| Compound | Symmetry | Case | Method | Result | experiment |
|---|---|---|---|---|---|
| Pd | Fm-3m | - | DFT (PBEsol) | volume per atom 15 A^3/atom | volume 14.71 Å³/atom (diffraction) |
| berndtite (tin(IV) sulfide) | P-3m1, no. 164 | ε_[1-100] = -0.75%, uniaxial | SevenNet-l3i5+D3(BJ) (machine-learned potential) | elastic strain energy 0.392 meV/atom; uniaxial stress (+ tensile, − compressive) -0.747 GPa | - |